Q: What does HISS give for HfNbRuN$_3$ in P312?
A: The computed band gap is 0.00 eV.

Task: estimate the LDA result for HP-Bi2O3 in P31c (+1.6% biaxial strain in the (10-10) plane).
Answer: energy relative to the unstrained cell 2.827 meV/atom and mean in-plane stress, positive in tension 1.768 GPa

Q: What does r²SCAN give for BaSrZr$_2$O$_6$ in Imm2 (remark: without LO-TO splitting)?
A: The highest zone-center phonon frequency is 793 cm⁻¹.

Task: estimate the optB86b-vdW result for CsSnSb in P3m1.
Answer: computed band gap 0.38 eV

Task: estimate the r²SCAN+D3(BJ) result for GaAlO3 in R3m (at 0.5 GPa) (remark: doubtful: it relaxed to a cell whose proportions differ from the given one's by over 8%; without LO-TO splitting).
Answer: highest zone-center phonon frequency 789 cm⁻¹

Q: What does HSE12 give for hexagonal close-packed Zr?
A: The computed band gap is 0.00 eV.
Experimentally, it has a band gap of 0 eV (a metal, no gap).

Task: estimate the optPBE-vdW result for CaMg$_2$Ag$_3$ in P4/mmm (remark: without LO-TO splitting).
Answer: highest zone-center phonon frequency 212 cm⁻¹

Task: estimate the LDA result for CdHgS$_2$ in P3m1.
Answer: formation energy -0.49 eV per atom

Q: What does HSE12 give for beta-MoGe$_2$ in I4/mmm (+1.5% shear deformation between [001] and [100]) (remark: without LO-TO splitting)?
A: The highest zone-center phonon frequency is 285 cm⁻¹.

Task: estimate the SevenNet-l3i5 (machine-learned potential) result for tetragonal Mg₂RuPtCu₄ in I4/mmm, No. 139.
Answer: elastic constant C44 77.12 GPa, Poisson's ratio (Hill average) 0.329, longitudinal speed of sound in a polycrystal 4.716 km/s, transverse speed of sound in a polycrystal 2.379 km/s and elastic Debye temperature 329.6 K

Q: What does r²SCAN give for η-AuSn$_4$ in Ccce (+0.8% uniaxial deformation along [100])?
A: The lattice constant a is 6.542 Å, the lattice constant b is 11.98 Å, the lattice constant c is 6.523 Å, the density is 8.726 g/cm³, the mean distance to the nearest neighbour is 2.897 Å and the shortest distance from Sn to its first shell of neighbours is 2.897 Å.
In experiments on AuSn4 (Ccce), a = 6.547, b = 11.757, c = 6.496 Å (X-ray diffraction, on the paper's own axes). In experiments on unstrained AuSn4 (η, PtSn4 type, Aea2), the density is 9.2 g/cm³.

Task: estimate the PBEsol result for Ta$_2$W$_3$Mn in R$\bar{3}$m.
Answer: net magnetic moment 0.19 μB per atom

Task: estimate the HSE06 result for CdHgZn2Se4 in P-42m.
Answer: volume 26.0 Å³ per atom

Task: estimate the HSEsol result for Ti2GaGe3 in Amm2 (+0.8% biaxial strain in the (001) plane) (remark: doubtful: the k-mesh, or the interpolation on it, may be too coarse).
Answer: density of states within about 0.2 eV of the Fermi level 0.242 states/eV per atom

Task: estimate the r²SCAN result for V$_2$GeSi$_3$ in Amm2.
Answer: resistivity at 300 K 12.2 μΩ cm

Task: estimate the SevenNet-l3i5 (machine-learned potential) result for TaHf2Mo3Al2 in C2.
Answer: lowest optical phonon at the zone centre (negative if imaginary) 96.52 cm⁻¹

Task: estimate the WC result for ScRuCo$_2$C in P4/mmm.
Answer: density of states within about 0.2 eV of the Fermi level 0.419 states/eV per atom, spin polarisation near the Fermi level -42.52 % and largest spin moment on one atom 0.529 μB

Task: estimate the HSE06 result for Pd10ZnAg in C2/m.
Answer: density of states within about 0.4 eV of the Fermi level 0.840 states/eV per atom

Q: What does PET-OMAD-S (machine-learned potential) give for Li$_3$BiTe$_4$ in Cmmm (remark: without LO-TO splitting)?
A: The highest zone-center phonon frequency is 277 cm⁻¹.

Task: estimate the LDA result for Sc$_3$InO in Pm$\bar{3}$m.
Answer: density of states within about 0.2 eV of the Fermi level 0.588 states/eV per atom, shear modulus (Hill average) 75.08 GPa, Young's modulus (Hill average) 185.9 GPa, elastic constant C11 215.8 GPa, elastic constant C12 69.55 GPa and elastic constant C44 76.41 GPa

Task: estimate the vdW-DF result for Y$_2$ScInN$_4$ in Cmmm.
Answer: hole mass (harmonic mean over directions) 0.372 m_e

Q: What does r²SCAN+D3(BJ) give for K2GeBr4 in C2/m?
A: The computed smallest direct gap is 2.856 eV.

Q: What does r²SCAN give for BaAu$_2$Bi$_2$ in P2$_1$/m?
A: The formation energy is -0.57 eV per atom.

Task: estimate the r²SCAN result for CsCl-type MnRh (ε$_{biax}$ = +0.8% in the (110) plane).
Answer: lowest optical phonon at the zone centre (negative if imaginary) 223.1 cm⁻¹

Q: What does r²SCAN+rVV10 give for alpha-TeO2 in P41212 (+2.4% uniaxial strain along [100], other dimensions held)?
A: The energy relative to the unstrained cell is 1.528 meV/atom and the uniaxial stress, positive in tension is 1.401 GPa.

Task: estimate the HSE06 result for epsilon-Ag$_3$Sn (ε$_{biax}$ = +2% in the (001) plane).
Answer: volume 19.4 Å³ per atom
Experimentally, unstrained Ag3Sn (Pmmn) has a volume of 18.49 Å³/atom (diffraction).

Q: What does PET-MAD-S 1.6+D3(BJ) (machine-learned potential) give for NaCaP in P$\bar{6}$2m?
A: The formation energy is -1.03 eV per atom.

Q: What does vdW-DF-cx give for Ti$_8$Fe$_2$ZnCd in I4/mmm (-0.75% uniaxial deformation along [001])?
A: The density of states within about 0.4 eV of the Fermi level is 0.832 states/eV per atom.

Q: What does LDA give for ZnIn2GeO6 in R3?
A: The computed smallest direct gap is 1.595 eV.

Task: estimate the WC result for Mg$_3$BN$_3$ in P4/mmm (starting symmetry: Pmmm).
Answer: formation energy -1.05 eV per atom

Q: What does HISS give for CdInGaSe$_2$Te$_2$ in C2 (pressurized to 3 GPa)?
A: The computed smallest direct gap is 2.205 eV.

Task: estimate the PBEsol result for Sc$_3$AuIn$_2$Al$_3$ in P$\bar{6}$2m.
Answer: elastic constant C33 151.8 GPa, elastic constant C44 75.27 GPa, Poisson's ratio (Hill average) 0.246, longitudinal speed of sound in a polycrystal 5.233 km/s, transverse speed of sound in a polycrystal 3.036 km/s and elastic Debye temperature 373.0 K